At the HSE06 level, the (11-20) surface of Al2NP (space group P3m1) (6.9 Å film) shows a calculated band gap of 2.40 eV. At the rSCAN level, LiC6 (space group P6/mmm) shows a calculated band gap of 0.00 eV. When it is measured, the band gap is 0 eV (a metal, no gap). According to PBEsol, the (11-20) surface of SbAs (space group R3m) (6.1 Å film) has a calculated band gap of 0.22 eV. In the lab, bulk SbAs (R3m) shows a band gap of 0 eV (metallic, no gap). According to HSE06@PBE, the Ga$_{2}$AlP$_{3}$ (11$\bar{2}$0) surface (space group P3m1) (5.8 Å slab) has a calculated band gap of 1.21 eV.